Simulation summary

rock-salt RbH (Fm-3m) / GW (G₀W₀@PBE) / theoretical smallest direct gap 5.263 eV [experimental value: optical gap = 4.91 eV (at an unstated temperature, by optical transmission)]
CdAs2O6 (P-31m), P = 6 GPa / PBEsol / theoretical smallest direct gap 2.561 eV
C (Fd-3m), +0.8% uniaxial strain along [001] / PBE+D2 / theoretical smallest direct gap 5.503 eV [experimental value: unstrained C (diamond, Fd-3m): smallest direct gap = 7.3 eV (298 K)]
wurtzite ZnS, +1% strain along the [0001] axis, no transverse cell relaxation / HSE06@PBE / theoretical smallest direct gap 3.401 eV [experimental value: unstrained ZnS (2H, P63mc): band gap = 3.91 eV (2 K, gap at Gamma)]